| Compound | Space group | experiment | Functional | Remark | Result |
|---|---|---|---|---|---|
| lanthanum yttrium germanide LaYGe | I4/mmm, No. 139 | - | r2SCAN | - | EFG V$_{zz}$ (La) -1.09 ×10²¹ V/m²; lanthanum electric field gradient (EFG) asymmetry parameter 0.00; La quadrupolar coupling constant C$_Q$ (absolute value) 5.44 MHz; highest zero-field quadrupole resonance frequency of the La nuclei 1.17 MHz; EFG V$_{zz}$ (Y) 7.04 ×10²¹ V/m²; yttrium electric field gradient (EFG) asymmetry parameter 0.76 |
| BiAsO3 | P21/c | - | r2SCAN+rVV10 | - | energy above the convex hull 0.0 meV atom⁻¹; cohesion energy 4.23 eV atom⁻¹; theoretical density 7.38 g/cm^3; formation energy with SOC -1.307 eV atom⁻¹ |
| europium cobalt silicide EuCo$_2$Si$_2$ | I4/mmm, No. 139 | Debye temperature = 332 K (single crystal, calorimetric, low-temperature specific heat) | r2SCAN | metallic, and in good metals electrons carry most of the heat | PBEsol Wiedemann-Franz electronic thermal conductivity κ$_{el}$ at 300 K 56 W/m-K; B/G 1.28; longitudinal sound velocity 5.69 km s⁻¹; transverse acoustic velocity 3.52 km s⁻¹; average sound velocity 3.88 km s⁻¹; θ$_D$ 466 K; glass limit of κ$_{lat}$ 1.2 W/m-K |
| lanthanum iron carbide La$_3$FeC$_4$ | C2/m, No. 12 | - | r2SCAN | - | total magnetic moment per atom 0.10 μ_B/atom |
| BaCoCm$_2$S$_5$ | I4/mcm, No. 140 | - | r2SCAN | - | electron DOS effective mass 1.1 m₀; effective density of states at the conduction band edge at 300 K 3e+19 per cm³; gap to the next-higher conduction band in the same spin channel 0.48 eV; hole mass 0.88 m₀; density-of-states mass m$_d$* for holes 0.85 m₀; N$_v$ at 300 K 2e+19 per cm³ |
| CoRh$_2$IrAl$_4$ intermetallic | R$\bar{3}$m, No. 166 | - | r2SCAN | - | C11 363 GPa; C12 136 GPa; C13 117 GPa; C33 380 GPa; C44 87.6 GPa; C14 -30.8 GPa |
| Nb$_2$VW$_2$Mo$_4$ intermetallic | C2/m, No. 12 | - | r2SCAN | - | unscreened free-carrier plasma energy ħω_p 7.02 eV; minimum Drude plasma frequency over polarization directions 6.71 eV; lowest plasmon energy 11.02 eV; localised surface plasmon Q factor (−ε$_1$/ε$_2$) for 633 nm light 0.12; opaque-surface solar absorptance α$_{sol}$ 33 %; T$_{lum}$ (film thickness 10 nm) 16 % |
| Ba$_4$GaBi$_8$ intermetallic | Pmm2, No. 25 | - | r2SCAN+rVV10 | - | number of 5p electrons per barium atom in filled states 6.0; Ba 5p-band center vs. E$_F$ (occupied states) -13.94 eV; number of 4s electrons per gallium atom in filled states 1.4; Ga 4s-band center vs. E$_F$ (occupied states) -5.83 eV; number of 4p electrons per gallium atom in filled states 2.1; number of 6s electrons per bismuth atom in filled states 1.9 |
| strontium silver bismuth antimonide Sr$_2$Ag$_2$BiSb | P$\bar{6}$m2, No. 187 | - | r2SCAN+rVV10 | - | Sr 4d partial density of states at the Fermi level per eV per Sr atom 0.004; Ag 4d partial density of states at the Fermi level per eV per Ag atom 0.001; Bi 6s partial density of states at the Fermi level per eV per Bi atom 0.001; Bi 6p partial density of states at the Fermi level per eV per Bi atom 0.010; Sb 5s partial density of states at the Fermi level per eV per Sb atom 0.00; Sb 5p partial density of states at the Fermi level per eV per Sb atom 0.006 |
| Ag4Au3In | C2/m | - | r2SCAN | - | unscreened free-carrier plasma energy ħω_p 7.66 eV; minimum Drude plasma frequency over polarization directions 7.16 eV; localised surface plasmon Q factor (−ε$_1$/ε$_2$) for 633 nm light 2.7; opaque-surface solar absorptance α$_{sol}$ 18 %; T$_{lum}$ (film thickness 10 nm) 43 %; hyperbolic bandwidth 0.00 eV |
| cesium lanthanum silver sulfide CsLa$_2$Ag$_3$S$_5$ | Cmcm, No. 63 | - | r2SCAN+rVV10 shifted to the HSE06 gap | - | calculated absorption onset relative to the band gap 0.10 eV; absorption threshold for vertical transitions at α = 10 μm⁻¹ 3.49 eV; optical absorption coefficient for vertical transitions at a wavelength of 589 nm 0.00 per μm; ideal PCE at 0.5 μm absorber thickness (direct transitions only) 6.9 % |
| rubidium scandium chromium selenide Rb$_3$ScCr$_2$Se$_6$ | C2/m, No. 12 | - | r2SCAN+rVV10 | - | total magnetic moment per atom 0.50 μ_B/atom |